First-principles data

crystal & space group & system & measured & functional & result \\
\hline
TaNb2Mo8 & C2/m & - & - & optB86b-vdW & theoretical band gap Eg 0.0 eV \\
Pb5TaSb3O15 & P3m1 & - & - & MACE-MPA-0 (machine-learned potential) & mean atomic volume 14 Å³/atom \\
Ti2O3 & Ia-3 & - & Ti2O3 (α-Al2O3 type, R-3c): bulk modulus = 206.1 GPa (300 K, isothermal, Hill average of single-crystal constants, ultrasonic pulse) & MACE-MPA-0 (machine-learned potential) & incompressibility 166 GPa \\
LaCu5 & F-43m & - & LaCu5 (Haucke compound, P6/mmm): band gap = 0 eV (a metal, no gap) & DFT-HSE06 & theoretical band gap Eg 0.0 eV \\
C4H5NO3 & P2_12_12_1 & - & - & DFT (LDA) & theoretical min. direct gap 4.112 eV \\
high-pressure clinoenstatite (MgSiO3) & - & (100) in-plane biaxial strain of -1% & unstrained MgSiO3 (Pbca): volume = 10.40 Å³/atom (diffraction) & DFT-PBEsol & mean atomic volume 10 Å³/atom \\
NiCo3Si8 & Cmmm & (001) in-plane biaxial strain of -0.8% & - & GFN1-xTB (tight binding) & elastic strain energy 0.977 meV atom⁻¹; average of the two in-plane principal stresses (tension taken as positive) -1.627 GPa \\
TiMoCo3Pt3 & P-4m2 & - & - & EAM (force field) & polycrystalline shear modulus in the Voigt-Reuss-Hill approximation 59.50 GPa; Young's modulus E in the Hill approximation 163.4 GPa; elastic stiffness coefficient c11 252.2 GPa; elastic stiffness coefficient c12 196.3 GPa; elastic stiffness coefficient c13 193.5 GPa; elastic stiffness coefficient c33 254.8 GPa \\
rock-salt ZnO & Fm-3m & -0.5% [111] uniaxial strain & unstrained ZnO (NaCl type, Fm-3m): a = 4.28 Å; unstrained ZnO (rock salt, Fm-3m): density = 6.91 g/cm³ & DFT-HSE06 & cell length a 4.271 Å; mass density 6.937 g/cc; ⟨dNN⟩ 2.136 Å; shortest Zn–neighbor distance in the first coordination shell 2.136 Å; longest Zn bond length in the first coordination shell 2.136 Å; ⟨ε⊥⟩ 0.138 % \\
C4H7BrINSe2 & Cc & - & - & DFT-r2SCAN & theoretical band gap Eg 2.6 eV \\
Sr2BiI & R-3m & - & - & DFT-PBEsol & incompressibility 23 GPa \\
Zr2Ag2Tl3Sn & Fmmm & - & - & DFT (LDA) & density of states N(E) averaged over approximately EF ± 0.2 eV 0.433 states/eV per atom \\